Simulation summary

| Crystal | Space group | System | Method | Remark | Result | expt. |
|---|---|---|---|---|---|---|
| orthorhombic RbBeCl3 | Cmc2_1 | +2.4% uniaxial strain along [001] | DFT-r2SCAN | - | cell parameter a 6.886 angstrom; lattice parameter b 13.45 angstrom; unit-cell edge length c 5.898 angstrom; mass per unit volume 2.442 g/cc; mean NN distance 2.275 angstrom; minimum first-shell coordination distance d_min of Rb 3.366 angstrom | - |
| tetragonal TiVZn4 | P4/mmm | - | DFT-HSE06 | - | electronic DOS in a window of about ±0.2 eV centered on the Fermi energy 0.410 states/eV per atom; G_VRH 63.05 GPa; aggregate Young's modulus Y (VRH) 159.4 GPa; stiffness matrix element C11 196.8 GPa; stiffness matrix element C12 62.11 GPa; stiffness matrix element C13 88.47 GPa | - |
| rhombohedral Ga5N4As | R3m | - | DFT-PBEsol | without LO-TO splitting | maximum zone-center phonon frequency (no LO-TO splitting) 649 cm^-1 | - |
| tetragonal BaMoSe4 | I4_1/a | - | MN12-SX | - | theoretical minimum direct energy gap 1.456 eV | - |
| tetragonal KLiCdTe2 | I-4m2 | - | DFT-PBEsol | - | compression modulus 21 GPa | - |
| AgInSn | Ima2 | - | vdW-DF-C09 | - | enthalpy of formation -0.03 eV/atom | - |
| rhombohedral CaAg2Ge | R-3m | - | PET-OMAD-S (machine-learned potential) | - | G_VRH 22.45 GPa; aggregate Young's modulus Y (VRH) 58.30 GPa; stiffness matrix element C11 130.3 GPa; stiffness matrix element C12 51.60 GPa; stiffness matrix element C13 33.67 GPa; stiffness matrix element C33 37.04 GPa | - |
| Fe4PdPt3 | I4/mmm | - | DFT-r2SCAN | - | mean atomic volume 13.9 Å³/atom | - |
| trigonal ordered Cd0.625Hg0.375S | P3m1 | -1% biaxial strain in the (0001) plane | r2SCAN50 | - | theoretical band gap 3.67 eV | - |
| cubic boron nitride (BN) | F-43m | +2% uniaxial strain along [001] | DFT-PBEsol | - | lowest zone-center optical phonon frequency (negative if imaginary) 1021 cm^-1; direction-averaged optical dielectric constant 4.648; mean long-wavelength refractive index 2.156; birefringence n∥ − n⊥ relative to the optic axis 0.026 | unstrained BN (F-43m): electronic permittivity 4.5; unstrained BN (cubic, F-43m): refractive index 2.12; unstrained BN (hexagonal layered (hBN), P63/mmc): size of the birefringence 0.9 (single crystal, at 250 nm, optically negative, imaging spectroscopic ellipsometry) |
| cubic Rb2NaCdF6 | Fm-3m | - | DFT-HSE06 | doubtful: the average over energy may be far from the value at the Fermi level itself, and can even change the other way | electronic DOS in a window of about ±0.2 eV centered on the Fermi energy 0.796 states/eV per atom | - |
| monoclinic Mg2CdZnO4 | Cm | +0.5% biaxial strain in the (001) plane | DFT-r2SCAN | - | static εr 7.6 | - |
| tetragonal Ta4CoP | I422 | - | r2SCAN+SOC | - | electronic DOS in a window of about ±0.2 eV centered on the Fermi energy 0.425 states/eV per atom | - |
| trigonal ScPbIO6 | P312 | - | MS1 | - | theoretical minimum direct energy gap 2.174 eV | - |
| cubic TiRh4Pt | F-43m | - | SCAN+rVV10 | - | enthalpy of formation -0.11 eV/atom | - |
| rhombohedral Li4HgP2 | R-3m | - | PET-OMAD-S (machine-learned potential) | - | enthalpy of formation -0.55 eV/atom | - |